Computed values

compound  space group  system  method  remark  ionization energy [eV]  observed
Sb2Se3  P21/m  (010) surface, 8.0 Å film  optB88-vdW  -  5.3  Sb2Se3 (orthorhombic, Pbnm setting, Pnma): ionisation energy 5.13 eV ((100) face, XPS valence band edge and secondary electron cut-off)
SrO4Cl2  -  neutral O vacancy in a sheet, 28-atom cell  WC  doubtful  4.9  -